Y8Pd (P-62m) | SCAN | theoretical band gap: 0.0 eV
BaSrAl4O8 (P-31m) | DFT-PBEsol | bulk modulus: 104 GPa
VFeGaC (P-3m1) | DFT-r2SCAN | density of states within about 0.2 eV of the Fermi level: 0.588 states/eV per atom | spin polarisation near the Fermi level: -24.97 % | shear modulus (Hill average): 101.7 GPa | Young's modulus (Hill average): 258.6 GPa | elastic constant C11: 318.2 GPa | elastic constant C12: 101.1 GPa
ZnSb2O6 (C2/m), at 15 GPa | DFT-r2SCAN (remark: doubtful) | hole mass (harmonic mean over directions): 1.214 m_e
ordered CdSe0.5Te0.5 (P3m1), +3% biaxial strain in the (11-20) plane, other dimensions held | DFT-PBEsol | theoretical band gap: 0.0 eV
Fe4CoNi15 (P4/mmm), at 3 GPa | DFT-r2SCAN | change in volume: -1.386 %
InAl5As3P3 (P3m1), at 1.5 GPa | GLLB-SC | theoretical smallest direct gap: 2.196 eV
Ruddlesden–Popper K2SrTa2O7 | DFT-r2SCAN | volume: 14 Å³ per atom [measured: volume = 14.42 Å³/atom (diffraction)]
ZnCdSn2O6 (R3) | DFT-PBEsol | mean electron effective mass: 0.16 electron masses
BaMgNH (P63mc) | DFT-r2SCAN | theoretical band gap: 2.2 eV
MgZrIrCo (F-43m) | MACE-MPA-0 (machine-learned potential) | volume: 16 Å³ per atom
YCuGa (C2/m) | SevenNet-0 (machine-learned potential) | formation energy: -0.5 eV per atom
MnCo2Sn (Fm-3m), +1% uniaxial strain along [110] | PET-OMat-S (machine-learned potential) | energy relative to the unstrained cell: 0.892 meV/atom | uniaxial stress, positive in tension: 2.144 GPa
Sb (Im-3m), at 1 GPa | SevenNet-l3i5 (machine-learned potential) | volume: 27 Å³ per atom [measured: Sb (R-3m) at ambient pressure: volume = 30.21 Å³/atom (299 K, diffraction)]
Ti3VC3 (Cmcm) | MACE-MPA-0 (machine-learned potential) | formation energy: -0.8 eV per atom
BaSrCaRuO6 (F-43m) | OFR2 (remark: not the ground state) | volume: 14 Å³ per atom